First-principles data

Experimentally, In2S3 (I41/amd) has a bulk modulus of 57 GPa (powder, 300 K, synchrotron X-ray diffraction in a diamond anvil cell). r2SCAN+rVV10 gives indium sulfide (In2S3) in Cmc21, #36 a B0 of 40 GPa. r2SCAN+rVV10 gives KAlSi2S6 in I4/mcm a B0 of 20 GPa. DFT-r2SCAN predicts that Cu3Er8Os5 in Pmm2, #25 has a B0 of 86 GPa. DFT-r2SCAN predicts that C3NScTi3 in R3m, #160 has a B0 of 246 GPa. r2SCAN+U gives NiO4Sc2 in P4122, #91 a B0 of 175 GPa. DFT-r2SCAN gives Au2Ru2V3 in I4/mmm, #139 a B0 of 181 GPa. DFT-PBEsol predicts that Ti8MoC6Sb2 in Cm has a B0 of 165 GPa. DFT-r2SCAN gives CaBe8C3N2 in P-3m1 a B0 of 191 GPa. DFT-r2SCAN gives AlO3Rh in P63/mmc, #194 a B0 of 246 GPa. DFT-r2SCAN gives Fe16Hf3Sc4Zr in R3m, #160 a B0 of 136 GPa. DFT-r2SCAN predicts that LaY10AcN12 in P4mm has a B0 of 124 GPa. DFT-r2SCAN predicts that iridium diselenide (IrSe2) in P-3m1, #164 has a B0 of 62 GPa. As measured, CdF2 (Fm-3m) has a bulk modulus of 100.53 GPa (fluorite, 295 K, isothermal, ultrasonic pulse). DFT-r2SCAN predicts that fluorite cadmium fluoride has a B0 of 113 GPa. DFT-r2SCAN gives Ca3ScAlSiS8 in Pc a B0 of 50 GPa. DFT-r2SCAN gives BaC3Sr in P21/m, #11 a B0 of 55 GPa. As measured, LuPO4 (I41/amd) has a bulk modulus of 169.3 GPa (Hill average of elastic constants measured by Brillouin scattering). DFT-r2SCAN gives scheelite lutetium phosphate a B0 of 183 GPa. r2SCAN+D4 gives beta-germanium diselenide a B0 of 13 GPa. r2SCAN+U predicts that MnMo11O48Ta12 in Fmmm, #69 has a B0 of 223 GPa. DFT-r2SCAN predicts that BIrNi3Pt6 in Cmcm, #63 has a B0 of 233 GPa. DFT-r2SCAN predicts that CsIn4Pt3 in P4/mmm, #123 has a B0 of 21 GPa. Experimentally, Ti3AlC (Pm-3m) has a bulk modulus of 140.4 GPa (powder). DFT-r2SCAN predicts that Ti3AlC in Pm-3m has a B0 of 162 GPa. DFT-r2SCAN gives Ag3O4S in Fm-3m, #225 a B0 of 75 GPa. DFT-r2SCAN predicts that HfMn2O7 in Pa-3, #205 has a B0 of 80 GPa. r2SCAN+rVV10 predicts that SnSi2O6 in P-1 has a B0 of 78 GPa.